DFT results

Ta3Mn2Ni (Cmmm) / MACE-MPA-0 (machine-learned potential) / energy of formation: -0.2 eV/atom
ordered Ge0.5Si0.5O2 (I41md), +1.5% biaxial strain in the (001) plane / rigid-ion Morse (force field) / energy relative to the unstrained cell: 5.280 meV/atom / mean in-plane stress, positive in tension: 6.097 GPa
Zr4Ni5Au3Sn4 (P-43m) / optB88-vdW (remark: doubtful: it includes the strain energy of another functional's geometry) / energy of formation: -0.4 eV/atom
BaHOBr (P63mc) / r²SCAN (remark: doubtful: two programs disagree under PBEsol) / hole mass (harmonic mean over directions): 1.998 m_e
ZnPtF6 (R-3) / vdW-DF-C09 / calculated band gap: 2.2 eV
Ca2FeMoO6 (Fm-3m) / MACE-MPA-0 (machine-learned potential) / volume: 12 Å³/atom; vs experiment: Ca2FeMoO6 (P21/c): volume = 11.52 Å³/atom (diffraction)
CuF3 (C2/m), +4.5% shear strain between [010] and [001] / rev-vdW-DF2 / onset of strong absorption (10 per μm): 1.620 eV / reflectance at 589 nm: 23.70 % / refractive index at 589 nm: 2.594 / extinction coefficient at 589 nm: 0.826 / refractive index at 193 nm: 1.045 / extinction coefficient at 193 nm: 0.000
nickel cyanamide (NiCN2) (Cmcm) / r²SCAN / calculated band gap: 1.7 eV
Cd4Bi2O (I4/mmm) / HSE06 / calculated band gap: 0.0 eV
Ca2MgMoO6 (C2/m) / WC / mean electron mass: 1.30 m_e
C8H12Cl4N4O2V2 (P-1), at 1 GPa / r2SCAN+D3(BJ) / lattice constant a: 6.465 Å / lattice constant b: 7.464 Å / lattice constant c: 8.487 Å / density: 1.921 g/cm³ / mean distance to the nearest neighbour: 1.325 Å / shortest distance from Cl to its first shell of neighbours: 2.337 Å; vs experiment: C8H12Cl4N4O2V2 (P-1): a = 7.024, b = 8.139, c = 8.712 Å (single crystal, 120 K, single-crystal X-ray diffraction, on the paper's own axes)
TaPdTe4 (Cm), on the lattice of VPdTe4 / r2SCAN+rVV10 / density of states within about 0.2 eV of the Fermi level: 0.495 states/eV per atom